We ran r²SCAN on Nb3VWC5 (space group #160) and found that its V/N is 10.6 Å³/atom.

When zinc-blende CuBr is calculated with r²SCAN, the V/N is 22.6 Å³/atom. Measurements on it find a volume of 23.09 Å³/atom (diffraction).

When SrCuN (space group #194) is calculated with r²SCAN, the V/N is 15.1 Å³/atom. As measured, SrCuN (Pnma) has a volume of 17.92 Å³/atom (diffraction).

When AgCu5Sn2 (space group #6) (+1% (100) biaxial strain) is calculated with MACE-MPA-0 (machine-learned potential), the V/N is 15.4 Å³/atom.

We ran GGA-PBEsol on A15 V3Ga (under 8 GPa) and found that its V/N is 12.7 Å³/atom.

We ran r²SCAN on HfRu2N3 (space group #164) and found that its V/N is 10.2 Å³/atom.

We ran vdW-DF-cx on RbMgLaMoO6 (space group F-43m) and found that its V/N is 12.5 Å³/atom.

When rock-salt CsCl (space group Fm-3m) (-2% uniaxial strain along [110]) is calculated with GGA-PBEsol, the V/N is 40.6 Å³/atom. In the lab, unstrained CsCl (Fm-3m) shows a volume of 43.24 Å³/atom (diffraction).

When KBe2BO3F2 (space group R32) (at 5 GPa) is calculated with GGA-PBEsol, the V/N is 9.9 Å³/atom. Measurements on KBe2BO3F2 (R32) at ambient pressure find a volume of 11.78 Å³/atom (diffraction).

When Sn2CGe (space group #156) (uniaxially strained by -1% along [0001]) is calculated with PET-OMat-S (machine-learned potential), the V/N is 22.7 Å³/atom.

When Ga4PAs2Sb (space group #156) is calculated with MACE-MPA-0+D3(BJ) (machine-learned potential), the V/N is 23.7 Å³/atom.

When Lu3ZrS4 (space group Pm-3m) is calculated with GGA-PBE, the V/N is 19.2 Å³/atom.

We ran PET-MAD-S 1.6 (machine-learned potential) on zinc-blende AlN and found that its V/N is 10.4 Å³/atom. In the lab, AlN (P63mc) shows a volume of 10.43 Å³/atom (diffraction).

When HfZr3S2Se6 (space group #6) (uniaxially strained by -1.5% along [010]) is calculated with GFN1-xTB (tight binding) (remark: doubtful: it relaxed to a cell whose proportions differ from the given one's by over 8%), the V/N is 23.9 Å³/atom.

We ran MACE-MPA-0 (machine-learned potential) on CdZnO2 (space group #156) (+1.5% (0001) biaxial strain) and found that its V/N is 14.8 Å³/atom.

When TiSi2O6 (space group #21) (under 3 GPa) is calculated with SevenNet-0 (machine-learned potential), the V/N is 15.6 Å³/atom.